- RbKMgSnTe4 (I222): DFT-PBEsol E_form -0.73 eV/atom
- HgZn2SeTe2 (Pm): vdW-DF3-opt2 (remark: doubtful: it includes the strain energy of another functional's geometry) E_form -0.32 eV/atom
- SrYAuSe3 (Cmcm): r²SCAN+D3(BJ) E_form -1.71 eV/atom
- Pb4Sn4Se2Te5S (C2/m): vdW-DF2 (remark: doubtful: it includes the strain energy of another functional's geometry) E_form -0.38 eV/atom
- La8P4SeS2 (C2/m): rev-vdW-DF2 (remark: doubtful: it includes the strain energy of another functional's geometry) E_form -1.78 eV/atom
- orthorhombic silicon diselenide (Ibam): PET-OMat-S+D3(BJ) (machine-learned potential) E_form -0.38 eV/atom; vs measured: formation enthalpy = -180 kJ/mol (298 K, thermochemical tables)
- Mg3RhAg2 (P4/mmm): MS1 (remark: doubtful: it includes the strain energy of another functional's geometry) E_form -0.39 eV/atom
- TaPt2S3Se3 (Cm): SCAN+rVV10 (remark: doubtful: it includes the strain energy of another functional's geometry) E_form -0.61 eV/atom
- AlGa3Sn4Te4 (Pm): r²SCAN+D3(BJ) E_form -0.21 eV/atom
- GaB3N3P (P3m1): WC (remark: doubtful: it includes the strain energy of another functional's geometry) E_form -0.37 eV/atom
- Ba4SrCa2 (R-3m): r²SCAN+SOC (remark: doubtful: it includes the strain energy of another functional's geometry) E_form 0.01 eV/atom
- Sr2Ir2Si5Ge (Amm2): rMS-RPBEl (remark: doubtful: it includes the strain energy of another functional's geometry) E_form -0.54 eV/atom
- Cs2PbCl2Br2 (I4/mmm): hybrid DFT (HSE06) E_form -1.70 eV/atom
- CsRb2Ag3AsP (R3m): DFT-PBEsol E_form -0.33 eV/atom
- Mg2Rh3Ge2 (R-3m): PET-MAD-S 1.6 (machine-learned potential) E_form -0.56 eV/atom
- TiNi2Al5 (I4/mmm): r²SCAN+rVV10 E_form -0.57 eV/atom
- Zr4NbN4 (I4/m): DFT (r2SCAN) E_form -1.69 eV/atom
- MgIn8 (I4/mmm): BEEF-vdW E_form 0.00 eV/atom
- MnCu4S5 (I-4): vdW-DF2 (remark: doubtful: it includes the strain energy of another functional's geometry) E_form -0.36 eV/atom
- Ti5WGe2Si2 (Cmmm): r²SCAN+SOC E_form -0.37 eV/atom
- Ag2MnCr2S6 (C2/m): r²SCAN+rVV10 (remark: doubtful: it includes the strain energy of another functional's geometry) E_form -0.79 eV/atom
- NbMo2 (I4/mmm): SevenNet-l3i5 (machine-learned potential) E_form -0.11 eV/atom
- Nb4B2SnAs (P-6m2): DFT-PBEsol E_form -0.63 eV/atom
- AcOH (F-43m): SCAN (remark: doubtful: it includes the strain energy of another functional's geometry) E_form -2.39 eV/atom
- Ca2MnBiO6 (C2/m): DFT (LDA) (remark: not the ground state; doubtful: it includes the strain energy of another functional's geometry) E_form -2.23 eV/atom
- In7GaTe4Se4 (Pm): optB88-vdW (remark: doubtful: it includes the strain energy of another functional's geometry) E_form -0.38 eV/atom
- Ni2InTe (Pbcm): DFT (r2SCAN) E_form -0.18 eV/atom
- Sc3RuCo2Sn3 (P-62m): hybrid DFT (HSE06) (remark: doubtful: it includes the strain energy of another functional's geometry) E_form -0.54 eV/atom
- InAl3P2Sb2 (R3m): DFT-PBEsol E_form -0.23 eV/atom
- Hf2SnS5Se (Cm), two-dimensional crystal, 1-layer: DFT (LDA) (remark: doubtful: it includes the strain energy of another functional's geometry) E_form -1.23 eV/atom
- Ti3Mn5In (Imm2): vdW-DF-cx (remark: doubtful: it includes the strain energy of another functional's geometry) E_form -0.07 eV/atom
- Sn3Cu2Ag (R-3c): DFT (r2SCAN) E_form 0.07 eV/atom